DFT results

According to GGA-PBEsol, InCuO (indium copper oxide) in Cmme, no. 67 has a volume of 17.0 Å³/atom. In the lab, CoPt (P4/mmm) shows a volume of 13.34 Å³/atom (diffraction). According to GGA-PBE, CoPt in Pm-3m has a volume of 13.7 Å³/atom. At the GGA-PBE level, Cu5CoSn2 intermetallic in Pmm2, no. 25 shows a volume of 14.2 Å³/atom. As measured, Tl (P63/mmc) has a volume of 28.57 Å³/atom (297 K, diffraction). At the WC level, face-centered cubic Tl shows a volume of 28.4 Å³/atom. At the GGA-PBEsol level, MgCdSSe in R3m (+0.75% uniaxial strain along [11-20]) shows a volume of 25.4 Å³/atom. According to PBE+D3(BJ), As2CO5 in Imm2, no. 44 has a volume of 11.6 Å³/atom. Experimentally, NiTa2 (I4/mcm) has a volume of 15.69 Å³/atom (diffraction). At the PET-OMat-S (machine-learned potential) level, NiTa2 in Fm-3m shows a volume of 17.5 Å³/atom. At the GGA-PBEsol level, Cu8O2SeS in F-43m (-3% biaxial strain in the (001) plane) shows a volume of 16.2 Å³/atom.